First-principles data

Crystal, Space group, System, Method, Result, experimental value
TiTaSi, P4/nmm, -, SCAN, density of electronic states g(E) within roughly 0.2 eV on either side of the Fermi level 0.533 states/eV per atom, -
Fe₂Pd₄CuPt, Cmmm, -, PBEsol, density of electronic states g(E) within roughly 0.4 eV on either side of the Fermi level 0.784 states/eV per atom; near-E_F spin polarization -36.60 %; polycrystalline shear modulus in the Voigt-Reuss-Hill approximation 76.48 GPa; E_VRH 204.0 GPa; maximum zone-centre vibrational frequency of the computational cell 248.7 1/cm; max. atomic spin moment m_s 3.239 Bohr magnetons, -
Ca4PBiCl2, P2/m, -, r2SCAN, ΔE_f -1.73 eV/atom, -
ZnGa2SnO6, P-3m1, -, HSE06+D3(BJ), calculated bandgap energy 1.26 eV, -
In₆P₄SbAs, Cm, ε_biax = +1.5% in the (010) plane, SevenNet-0 (machine-learned potential), elastic strain energy 3.135 meV/atom; direction-averaged in-plane stress σ_ip (positive for tension) 1.167 GPa, -
SnGe7C4, P3m1, -, r2SCAN+rVV10, atomic volume 15.8 A^3/atom, -
VSi2C3, P3m1, -, PBEsol, polycrystalline shear wave velocity 5.570 km/s; Debye temperature from elastic constants 838.6 K, -
GaAl₂N₃, Immm, at 6 GPa, PBEsol+SOC, calculated bandgap energy 2.84 eV, "GaAl2N3 (alloy, P63mc): band gap 4.87 eV (film, optical transmittance and reflectance)"